Simulation summary

| Crystal | Space group | System | Functional | Remark | Result | experiment |
|---|---|---|---|---|---|---|
| PbSnGeTe4 | - | sheet, +1.6% biaxial strain in its plane | DFT-r2SCAN | - | near-Fermi-level density of states (DOS, window half-width ≈ 0.2 eV) 0.486 states/eV per atom | - |
| GaCuSiO4 | Cc | +1% biaxial strain in the (001) plane | SevenNet-l3i5 (machine-learned potential) | doubtful: it relaxed to a cell whose proportions differ from the given one's by over 8% | atomic volume 11.8 Å^3/atom | - |
| GeSiCSn | Pmm2 | at 5 GPa | RPBE | - | atomic volume 18.2 Å^3/atom | - |
| hexagonal zinc telluride | P63mc | - | HSE06@PBE | - | theoretical Eg (direct) 1.935 eV | ZnTe (P63mc): band gap 2.3 eV (nanostructure, micro-photoluminescence of single nanowires at room temperature) |
| NiSc | Pm-3m | - | DFT-PBEsol | - | near-Fermi-level density of states (DOS, window half-width ≈ 0.2 eV) 0.640 states/eV per atom; mean Fermi velocity ⟨vF⟩ 6.203 10⁵ m/s | - |
| InZn2AuSe4 | I-42m | - | PET-OMAD-S (machine-learned potential) | - | atomic volume 24.6 Å^3/atom | - |
| gallium(III) oxide | Pbcn | -2.4% biaxial strain in the (001) plane | DFT-PBEsol | - | longest Ga–X distance (X = first-shell neighbor) 2.077 Å; (001) out-of-plane strain 1.932 % | - |
| InGa7P5As3 | Cm | - | MACE-MPA-0 (machine-learned potential) | - | E_form -0.37 eV per atom | - |
| 4H-germanium | - | - | optB88-vdW | - | bulk elastic modulus 57 GPa | Ge (diamond structure, Fd-3m): bulk modulus 77 GPa (single crystal) |
| TaTe2 | - | sheet | PET-OMAD-S (machine-learned potential) | - | wavenumber of the lowest-lying optical phonon at the Brillouin zone centre (negative if imaginary) 110.9 cm^-1 | - |
| NiPtFe | P3m1 | -1.5% biaxial strain in the (0001) plane, other dimensions held | DFT-PBE | - | near-Fermi-level density of states (DOS, window half-width ≈ 0.2 eV) 0.840 states/eV per atom; mean Fermi velocity ⟨vF⟩ 4.135 10⁵ m/s; spin polarization around the Fermi energy -57.41 %; maximum atom-resolved spin moment 2.783 Bohr magnetons; elastic strain energy 9.584 meV atom⁻¹; half-trace of the in-plane stress tensor (compression negative) -8.138 GPa | - |
| 4H-ZnS | P63mc | +1.6% biaxial strain in the (0001) plane, other dimensions held | MACE-MPA-0+D3(BJ) (machine-learned potential) | - | elastic strain energy 5.659 meV atom⁻¹; half-trace of the in-plane stress tensor (compression negative) 2.787 GPa | - |